## rhombohedral SbI$_{3}$
PBE results
theoretical smallest direct gap: 2.22 eV
measured: band gap = 2.2 eV

## orthorhombic ZnSiN$_{2}$ in No. 33
SCAN results
V/N: 10.2 Å³ per atom

## zincospiroffite (Zn$_{2}$Te$_{3}$O$_{8}$), on the r2SCAN+rVV10 structure
r2SCAN results
high-frequency dielectric constant ε$_{∞}$: 4.15

## AuCu3-type YPd$_{3}$
HSEsol results
a-axis length: 4.050 angstrom
measured: a = 4.069 Å

## α-Al2O3 in R-3c
LAK results
V/N: 8.6 Å³ per atom
measured: volume = 8.50 Å³/atom (diffraction)

## monoclinic TlGaSe$_{2}$
r2SCAN results
a-axis length: 10.846 angstrom
b: 10.849 angstrom
unit-cell edge length c: 15.787 angstrom
β: 99.77 deg
measured: a = 10.772, b = 10.771, c = 15.636 Å (monoclinic layered, literature crystal structure, on the paper's own axes)

## Sr$_{2}$CuO$_{2}$Br$_{2}$ in No. 139
PBE+D3 results
heat of formation: -1.99 eV/atom

## B2 ZrRu in No. 221
HSE06 results
magnetic moment: 0.00 μB/atom